First-principles data

When Na2NbF7 (C2/c) is calculated with DFT (r2SCAN), the net moment is 0.00 μB/atom.

When SrGaGe (P63/mmc, no. 194) is calculated with DFT (PBEsol), the phonon-limited resistivity at 300 K along the best direction is 83.28 μΩ cm, the ratio of the highest to the lowest resistivity by direction is 1.45, the phonon-limited resistivity at 77 K by Ziman's formula is 21.38 μΩ cm, the rise of the phonon-limited resistivity with temperature at 300 K is 0.346 % per K, the Drude lifetime of the electrons at 300 K is 5.8 fs and the plasma energy in PBEsol is 2.83 eV.

We ran r2SCANh on K3B5O8(OH)2 (Fdd2) and found that its static permittivity is 5.9.

We ran PBE0 on B2 SrO and found that its volume is 14.9 Å³/atom. In the lab, SrO (Fm-3m) shows a volume of 17.01 Å³/atom (diffraction).

We ran DFT (r2SCAN) on a (401)-oriented surface of Pd4Cu3 (C2/m, no. 12) (remark: perhaps lowered by a distortion) and found that its surface energy is 1.54 J/m2.

When Ru3Rh7 (C2/m, no. 12) is calculated with DFT (r2SCAN), the volume is 13.7 Å³/atom.

When rock-salt ScS is calculated with DFT (PBEsol), the shear modulus is 58 GPa and the Young's modulus is 149 GPa.

We ran Boltzmann equation in r2SCAN+rVV10 on SO3 (P21/c, no. 14) and found that its share of the lattice thermal conductivity that is tunnelling between modes at 300 K by the Boltzmann equation in r2SCAN is 8.56 %, its ratio of the best direction's lattice thermal conductivity to the worst's at 300 K by the Boltzmann equation in r2SCAN is 5.64, its lattice thermal conductivity in its worst direction at 300 K by the Boltzmann equation in r2SCAN is 0.93 W/(m K), its mean width of the phonons, as a share of their frequency, at 300 K by the Boltzmann equation in r2SCAN is 3.32 % and its mean lattice thermal conductivity in r2SCAN with dispersion forces at 300 K is 2.38 W/(m K).

We ran DFT (r2SCAN) on Al4SnO7 (Pmn21, no. 31) and found that its electronic permittivity by r2SCAN is 3.04.

When a (100)-oriented surface of Tl3NbSe4 (I-43m, no. 217) is calculated with DFT (r2SCAN), the surface energy is 0.18 J/m2.

We ran r2SCAN+rVV10 on antifluorite K2O and found that its net moment is 0.00 μB/atom.

When Tm(SeO3)Cl (Pnma) is calculated with hybrid DFT (HSE06) (remark: 4f levels left out), the computed band gap is 5.93 eV.